{"formula": "GaAl₂P₂As", "sg": "I4̄m2", "xc": "SCAN", "hole effective mass mh* harmonically averaged over directions [mₑ]": 0.278, "VRH shear modulus G [GPa]": 52.43, "E_Hill [GPa]": 130.9, "elastic stiffness coefficient c11 [GPa]": 166.1, "elastic stiffness coefficient c12 [GPa]": 31.16}
{"formula": "LiBGeO4", "sg": "I-4", "xc": "DFT-PBEsol", "remark": "doubtful", "hole effective mass mh* harmonically averaged over directions [mₑ]": 3.934}
{"formula": "BN", "sg": "F-43m", "case": "+1% biaxial strain in the (111) plane, other dimensions held", "xc": "DFT-r2SCAN", "hole effective mass mh* harmonically averaged over directions [mₑ]": 0.503, "strain energy [meV per atom]": 3.610, "average in-plane normal stress (+ tensile, − compressive) [GPa]": 10.40}
{"formula": "ordered Sc₀.₇₅Al₀.₂₅N", "sg": "I4/mmm", "case": "-0.5% isotropic strain within the (001) plane", "xc": "DFT-PBE", "hole effective mass mh* harmonically averaged over directions [mₑ]": 0.317}
{"formula": "2H-SnS2", "sg": "P-3m1", "xc": "PBE+D3", "hole effective mass mh* harmonically averaged over directions [mₑ]": 0.628}
{"formula": "MgO", "sg": "Fm-3m", "case": "-0.8% uniaxial strain along [001]", "xc": "PBE+D3", "hole effective mass mh* harmonically averaged over directions [mₑ]": 0.872}
{"formula": "MgPbSnSe₃", "sg": "P3m1", "xc": "LAK", "hole effective mass mh* harmonically averaged over directions [mₑ]": 0.215}
{"formula": "Cs₂NaYBr₆", "sg": "Fm3̄m", "case": "in the unit cell of Cs₂NaYCl₆", "xc": "TASK", "remark": "doubtful", "hole effective mass mh* harmonically averaged over directions [mₑ]": 1.204}
{"formula": "aluminium nitride (AlN)", "case": "+1% isotropic strain within the (0001) plane", "xc": "PBE+D3(BJ)", "hole effective mass mh* harmonically averaged over directions [mₑ]": 0.658, "strain energy [meV per atom]": 2.846, "average in-plane normal stress (+ tensile, − compressive) [GPa]": 4.421}
{"formula": "HAlO₂", "sg": "Pmn2₁", "case": "+1.5% isotropic strain within the (001) plane", "xc": "DFT-PBE", "remark": "doubtful", "hole effective mass mh* harmonically averaged over directions [mₑ]": 1.990}
{"formula": "cubic perovskite RbZnF3", "sg": "Pm-3m", "case": "on the lattice of KZnF3", "xc": "DFT-r2SCAN", "remark": "doubtful", "hole effective mass mh* harmonically averaged over directions [mₑ]": 1.113}
{"formula": "Cd₂HgSe₃", "sg": "I4̄m2", "xc": "mBJ", "hole effective mass mh* harmonically averaged over directions [mₑ]": 0.297}
{"formula": "ordered AlAs₀.₇₅P₀.₂₅", "sg": "P4̄3m", "xc": "DFT-PBEsol", "hole effective mass mh* harmonically averaged over directions [mₑ]": 0.257, "VRH shear modulus G [GPa]": 40.97, "E_Hill [GPa]": 104.2, "highest Γ-point phonon frequency of the simulation cell [cm-1]": 394.9, "excess enthalpy over a mechanical mixture of F4̄3m AlP and F4̄3m AlAs [meV per atom]": 5.049, "VRH Poisson's ratio": 0.271}
{"formula": "Ga2AlPAs2", "sg": "I-4m2", "xc": "rSCAN", "hole effective mass mh* harmonically averaged over directions [mₑ]": 0.205}
{"formula": "MgIn₂GeN₄", "sg": "I4̄", "xc": "DFT-PBEsol", "hole effective mass mh* harmonically averaged over directions [mₑ]": 0.328, "VRH shear modulus G [GPa]": 68.41, "E_Hill [GPa]": 177.5, "elastic stiffness coefficient c11 [GPa]": 194.9, "elastic stiffness coefficient c12 [GPa]": 122.7}
{"formula": "Al₃AsSb₂", "sg": "P3m1", "case": "uniaxial strain ε = +1.5% along [0001]", "xc": "WC", "hole effective mass mh* harmonically averaged over directions [mₑ]": 0.177}
{"formula": "ScCuS2", "sg": "P3m1", "case": "+1.6% uniaxial strain along [0001]", "xc": "rev-vdW-DF2", "hole effective mass mh* harmonically averaged over directions [mₑ]": 0.482, "strain energy [meV per atom]": 1.690, "uniaxial stress (tension positive) [GPa]": 1.910}
{"formula": "cadmium(II) telluride (CdTe)", "xc": "DFT-PBEsol", "hole effective mass mh* harmonically averaged over directions [mₑ]": 0.140, "measured": "hole mass = 0.63 m_e"}
{"formula": "cristobalite-type BPO4", "sg": "I-4", "case": "+3% biaxial strain in the (100) plane, other dimensions held", "xc": "DFT-r2SCAN", "hole effective mass mh* harmonically averaged over directions [mₑ]": 3.829, "strain energy [meV per atom]": 11.13, "average in-plane normal stress (+ tensile, − compressive) [GPa]": 6.141}
{"formula": "3C-carborundum", "sg": "F4̄3m", "xc": "DFT-PBEsol", "hole effective mass mh* harmonically averaged over directions [mₑ]": 0.490, "VRH shear modulus G [GPa]": 187.9, "E_Hill [GPa]": 439.1, "elastic stiffness coefficient c11 [GPa]": 389.6, "elastic stiffness coefficient c12 [GPa]": 136.7, "measured": "hole mass = 0.45 m_e (3C), shear modulus = 168.3 GPa (β, cubic), Young's modulus = 448 GPa, C11 = 390 GPa (cubic), C12 = 142 GPa (zinc blende (3C, beta), quoted earlier experiment)"}
{"formula": "AlBPSb", "sg": "P3m1", "case": "at a pressure of 6 GPa", "xc": "DFT-PBEsol", "hole effective mass mh* harmonically averaged over directions [mₑ]": 0.297}
{"formula": "rock-salt barium monoxide", "xc": "DFT-PBEsol", "hole effective mass mh* harmonically averaged over directions [mₑ]": 0.965, "VRH shear modulus G [GPa]": 38.51, "E_Hill [GPa]": 99.24, "elastic stiffness coefficient c11 [GPa]": 138.3, "elastic stiffness coefficient c12 [GPa]": 48.17, "elastic stiffness coefficient c44 [GPa]": 34.67, "measured": "shear modulus = 36.7 GPa (rock salt, 280 K, adiabatic, Hill average of single-crystal constants, ultrasonic pulse), C11 = 126 GPa, C12 = 48.1 GPa (single crystal, 293 K, ultrasonic), C44 = 34.4 GPa (rocksalt)"}
{"formula": "Al2AsSb", "sg": "P-4m2", "case": "at 3 GPa", "xc": "DFT-r2SCAN", "hole effective mass mh* harmonically averaged over directions [mₑ]": 0.236}
{"formula": "AlBP₂", "sg": "P3m1", "case": "(112̄0) plane strained biaxially by +1%, remaining dimensions unchanged", "xc": "DFT (LDA)", "remark": "doubtful: the gap is so narrow that the bands may be inverted", "hole effective mass mh* harmonically averaged over directions [mₑ]": 0.402}